## Hf₄ZrCN₄ (R3m, rhombohedral)
MACE-MPA-0 (machine-learned potential) results
modulus of rigidity (Hill average): 150.0 GPa
aggregate Young's modulus Y (VRH): 379.6 GPa
elastic stiffness constant C11: 467.2 GPa
elastic stiffness constant C12: 167.0 GPa
elastic stiffness constant C13: 179.8 GPa
elastic stiffness constant C33: 435.1 GPa

## geikielite (MgTiO₃) (R3̄, rhombohedral), (0001) surface plane, d_slab = 4.6 Å
DFT-PBE results
electron affinity χ: 1.5 eV

## CaMgSi (Pnma)
DFT-PBEsol results
unit cell dimension a: 7.391 Å
unit-cell parameter b: 4.406 Å
lattice constant c: 8.226 Å
experiment: a = 7.475, b = 4.427, c = 8.315 Å (296 K, diffraction, on the paper's own axes)

## Cu₈O₂SeS (F4̄3m, cubic)
DFT-HSE06 results
calculated energy gap: 2.5 eV